Simulation summary

- VW3Se7Te (#156): r2SCAN+D3(BJ) V/N 21 A^3/atom
- LiYS2 (#123): r2SCAN V/N 20 A^3/atom
- RbLiBr2 (Immm): PBEsol V/N 31 A^3/atom [measured: RbLiBr2 (Cmcm): volume 31.56 Å³/atom (diffraction)]
- Ca3SnSe4 (#123), -0.8% equibiaxial strain in (001): AM05 V/N 26 A^3/atom